Calculated properties

WGaBiO₆ [P312] | r²SCAN | elastic stiffness c33: 176.1 GPa | elastic stiffness c44: 70.20 GPa | VRH Poisson's ratio: 0.311 | longitudinal sound speed in the polycrystalline material: 5.436 km s⁻¹ | vt (polycrystal): 2.845 km s⁻¹ | elastic-constant Debye temperature TD: 405.5 K
Al₂GaInAg₄S₈ [Amm2] | PBEsol | V/N: 21.4 Å³/atom
Ni₃Co₃FeMn [C2/m] | SevenNet-0 (machine-learned potential) (remark: without LO-TO splitting) | highest phonon wavenumber at q = 0 (without LO–TO splitting): 263 cm-1
MnCN2 [P63/mmc], on the lattice of CoCN2 | r2SCAN-L | theoretical band-gap energy: 0.00 eV [measured: unstrained MnCN2 (R-3m): band gap 3.4 eV (powder, 295 K, N K-edge X-ray emission and absorption)]